* Rb3Pm2SmO6 in C2/m: r2SCAN shifted to the HSE06 gap static index of refraction (electronic only) 1.85, electronic contribution to the dielectric constant 3.43, refractive index n (λ = 589 nm) 1.88, long-wavelength birefringence 0.077, refractive-index anisotropy at 589 nm 0.084, V$_d$ 37
* Ti$_6$Ga$_5$Al in C2/m, No. 12: DFT (r2SCAN) n(Ti 3d) per atom summed over filled states 3.0, barycentre of the filled part of the Ti 3d band referenced to the Fermi energy -1.46 eV, n(Ga 4s) per atom summed over filled states 1.1, barycentre of the filled part of the Ga 4s band referenced to the Fermi energy -6.99 eV, n(Ga 4p) per atom summed over filled states 2.4, barycentre of the filled part of the Ga 4p band referenced to the Fermi energy -3.20 eV
* La$_6$SiP$_4$ in Cmcm, No. 63: r2SCAN+rVV10 silicon electric field gradient (V$_{zz}$) -2.29 ×10²¹ V/m², asymmetry parameter of the electric field gradient at Si 0.66
* C$_4$H$_8$Cl$_4$O$_2$Re in C2/c, No. 15: r2SCAN+rVV10 size of the spin moment per rhenium atom with spin-orbit interaction included 0.29 μ_B
* In$_6$TeO$_{12}$ in R$\bar{3}$, No. 148: DFT (r2SCAN) n(In 5s) per atom summed over filled states 0.5, occupied In 5s band center relative to the valence band maximum -4.50 eV, n(In 5p) per atom summed over filled states 0.7, occupied In 5p band center relative to the valence band maximum -2.82 eV, n(Te 5s) per atom summed over filled states 0.7, occupied Te 5s band center relative to the valence band maximum -9.04 eV
* Pa$_2$ICl$_8$ in C2/m, No. 12: r2SCAN+rVV10 average partial charge on protactinium by Bader partitioning 2.52 e, average partial charge on iodine by Bader partitioning -0.51 e, average partial charge on chlorine by Bader partitioning -0.57 e
* CaYNi$_2$Si$_4$ in Amm2, No. 38: DFT (r2SCAN) bulk modulus B 115 GPa
* Li$_3$Sc$_2$AlS$_6$ in C2/m, No. 12: r2SCAN with spin–orbit coupling valence-band spin-orbit splitting Δ$_{SO}$ 0.094 eV, magnitude of the valence-band spin splitting 0.00 meV, valence-band spin-splitting constant 0.00 eV Å, conduction band spin-splitting energy 0.00 meV, spin-splitting strength α in the conduction band 0.00 eV Å
* Zr2Ti2In3 in Cmmm: DFT (r2SCAN) N_4d(E$_F$) of Zr in states/(eV·Zr atom) 0.82, N_3d(E$_F$) of Ti in states/(eV·Ti atom) 0.62, N_5s(E$_F$) of In in states/(eV·In atom) 0.009, N_5p(E$_F$) of In in states/(eV·In atom) 0.14
* CrNiPd$_2$ in P4/mmm, No. 123: DFT (r2SCAN) R(450 nm) 55 %, R(550 nm) 57 %, R(633 nm) 60 %, R(650 nm) 61 %
* Rb$_2$HfBrCl$_5$ in I4mm, No. 107: r2SCAN+rVV10 average volume of rubidium atoms by Bader partitioning 27.9 Å³, average volume of hafnium atoms by Bader partitioning 11.4 Å³, average volume of bromine atoms by Bader partitioning 35.4 Å³, average volume of chlorine atoms by Bader partitioning 31.5 Å³
* Fr2NbOCl5 in I4mm: r2SCAN+rVV10 Pugh ratio (K/G) 2.04, longitudinal speed of sound 2.35 km/s, shear-wave speed c$_s$ 1.28 km/s, mean sound velocity v$_m$ 1.43 km/s, Debye characteristic temperature 137 K, minimum lattice contribution to the thermal conductivity 0.28 W/m-K
* CaNi3Sn2 in P63/mmc: DFT (r2SCAN) imaginary dielectric function ε$_2$ (interband only) at 3 eV 7.9, imaginary dielectric function ε$_2$ (interband only) at 5 eV 8.0
* Ir$_2$GaAl in P4/mmm, No. 123: DFT (r2SCAN) n(Ir 5d) per atom summed over filled states 8.2, barycentre of the filled part of the Ir 5d band referenced to the Fermi energy -4.09 eV, n(Ga 4s) per atom summed over filled states 1.0, barycentre of the filled part of the Ga 4s band referenced to the Fermi energy -9.22 eV, n(Ga 4p) per atom summed over filled states 2.2, barycentre of the filled part of the Ga 4p band referenced to the Fermi energy -5.91 eV
* YCo$_3$Ga$_2$ in Cmmm, No. 65: DFT (r2SCAN) C44 71.3 GPa, C55 79.2 GPa, C66 59.7 GPa
* pentacalcium fluoride triphosphate (Ca$_5$(PO$_4$)$_3$F) in P6$_3$/m, No. 176: DFT (r2SCAN) Pugh ratio (K/G) 2.12, longitudinal speed of sound 6.93 km/s, shear-wave speed c$_s$ 3.73 km/s, mean sound velocity v$_m$ 4.16 km/s, Debye characteristic temperature 535 K, minimum lattice contribution to the thermal conductivity 1.5 W/m-K; vs observed: longitudinal speed of sound 6.8 km/s (fluorapatite, isotropic polycrystal average), transverse speed of sound 3.81 km/s (fluorapatite, isotropic polycrystal average), Debye temperature 550 K (calorimetric, low-temperature heat capacity)
* TlCuHfS$_3$ in Cmcm, No. 63: DFT (r2SCAN) G-modulus 28.2 GPa, Young modulus 70.7 GPa, Poisson ratio 0.25, density 7.00 g/cm^3, modulus of hydrostatic compression 44.4 GPa, elastic anisotropy index Aᵁ 1.7
* LaY$_4$Al$_5$ in P4/mmm, No. 123: DFT (r2SCAN) E$_f$ -0.43 eV atom⁻¹
* GaCrTeO$_6$ in P4$_2$nm, No. 102: r2SCAN+U effective mass of holes in the a–b plane 12 m_0, hole eff. mass (c direction) 14 m_0
* C$_8$H$_8$ClNO$_6$ in P$\bar{1}$, No. 2: r2SCAN+rVV10 convex hull distance ΔE$_{hull}$ 529 meV atom⁻¹, crystal binding energy relative to isolated atoms 4.58 eV atom⁻¹, density 1.79 g/cm^3
* RbAuC$_2$ in P4/mmm, No. 123: DFT (r2SCAN) n(Rb 4p) per atom summed over filled states 6.0, occupied Rb 4p band center relative to the valence band maximum -10.08 eV, n(Au 5d) per atom summed over filled states 9.5, occupied Au 5d band center relative to the valence band maximum -2.85 eV, n(C 2p) per atom summed over filled states 3.3, occupied C 2p band center relative to the valence band maximum -2.94 eV
* La2Ni4PtSb3 in P-4m2: DFT (r2SCAN) lanthanum electric field gradient (V$_{zz}$) 0.82 ×10²¹ V/m², asymmetry parameter of the electric field gradient at La 0.20, La NQCC (absolute value) 4.10 MHz, highest La NQR frequency 0.875 MHz
* Y$_6$NiIn$_2$ in P$\bar{6}$2m, No. 189: DFT (r2SCAN) density of states at the Fermi level 0.72 per eV per atom
* C18H15NO6 in P-1: hybrid DFT (HSE06) calculated band gap 3.65 eV